Calculated properties

| Compound | Space group | System | Theory | Remark | Result | lab value |
|---|---|---|---|---|---|---|
| Hf2S5SeTa | P3m1 | neutral Ta_Hf (site 2 of 2), 36-atom cell | PBE+D3(BJ) | - | mean outward shift of the defect site's first shell of neighbours -0.043 Å; largest shift of a host atom 0.050 Å | - |
| alpha-aluminum oxide | - | Zr_Al, 1 in 16 | AM05 | - | net spin moment of the cell 0.999 μB; largest spin moment on one atom 0.666 μB | - |
| (11-20)-oriented ilmenite potassium metaantimonate surface | - | 11.0 Å film | r²SCAN | - | electron affinity 3.79 eV | - |
| LiGaS2 | Pna21 | - | HSE06@PBE | - | calculated band gap 4.07 eV | band gap 4.15 eV (orthorhombic Pna21, single crystal, optical absorption) |
| (001)-oriented orthorhombic SnTi3 surface | - | 7.0 Å film | PBEsol | - | work function 4.30 eV | - |
| BiSbSeTe2 | Cm | - | PBEsol | - | formation energy -0.22 eV per atom | - |
| Al3As3GaSb | Amm2 | - | optB88-vdW | doubtful: it includes the strain energy of another functional's geometry | energy of mixing from GaAl3As4 and GaAl3Sb4 in the Amm2 structure 37.77 meV/atom | - |
| titanium niobium oxide (TiNbO4) | I-4m2 | (100) face, 3.9 Å film | PBEsol | - | surface energy 0.62 J/m² | - |
| hafnium rhenium silicide (HfReSi) | P-62m | (10-10) face, 12.0 Å film | PBEsol | - | work function 4.30 eV | - |
| lead tin selenide (PbSnSe2) | R-3m | (11-20) face, 8.5 Å film | PBEsol | - | mean distance to the nearest neighbour 2.786 Å; distance between the film's outermost nuclei 6.352 Å; shortest distance between two atoms 2.753 Å | - |
| strontium disilicide (SrSi2) | P4332 | (001) face, 6.5 Å film | HSE06 | - | calculated band gap 0.00 eV | bulk SrSi2 (P4132): band gap 0.04 eV (infrared optical conductivity) |
| aluminum gallium oxide (AlGaO3) | R3c | - | r²SCAN | - | volume 9.0 Å³ per atom | - |
| zirconium carbosulfide MAX phase | - | - | PBE | - | density of states within about 0.4 eV of the Fermi level 0.218 states/eV per atom | - |
| S3Sb4Te3 | Cm | two-dimensional crystal, 2 layers | PBE+D3(BJ) | - | calculated band gap 0.32 eV | - |
| Au3NbSe2S2 | Cmm2 | - | PW91 | - | electron effective mass 0.22 electron masses | - |
| rhenium molybdenum oxide (ReMoO6) | P4mm | substitutional vanadium impurity at the Mo site, 1 in 4 | PBEsol | - | lattice constant a 5.290 Å; lattice constant c 3.836 Å; mean distance from the doped site to its 6 nearest neighbours 1.887 Å; change in volume per atom -0.664 % | - |
| (110)-oriented rock salt lead(II) telluride surface | - | 9.3 Å film | HSE06@PBE | - | electron affinity 3.68 eV | PbTe (Fm-3m): electron affinity 4.6 eV (photoemission) |
| tantalum metal (Ta) | Im-3m | (110) face, 7.0 Å film | spline MEAM (force field) | - | surface energy 2.56 J/m² | Ta (bcc, Im-3m): mean surface energy 2.8 J/m² |
| BeCl2 | P-3m1 | sheet, 2 layers | PBEsol+D3(BJ) | - | calculated smallest direct gap 6.211 eV | - |
| magnesium beryllium zinc sulfide (Mg2BeZn2S5) | R3m | - | PBEsol | - | lattice constant a 3.785 Å; lattice constant c 47.00 Å | - |
| Na2Au | I4/mcm | - | LDA | - | calculated band gap 0.00 eV | - |
| GeN8Si5 | Pm | C_N (site 8 of 8), 1 in 24 | r²SCAN | - | lattice constant a 7.685 Å; lattice constant b 2.946 Å; lattice constant c 7.713 Å; mean distance from the doped site to its 3 nearest neighbours 1.813 Å; change in volume per atom 0.893 % | - |
| AlB2-type VB2 | P6/mmm | (11-20) surface, 7.5 Å film | LDA | - | work function 5.64 eV | VB2 (P6/mmm): work function 3.95 eV (Richardson work function, thermionic emission) |
| AlSb | F-43m | - | PET-OMAD-S (machine-learned potential) | - | bulk modulus 47 GPa | bulk modulus 58.2 GPa (zincblende) |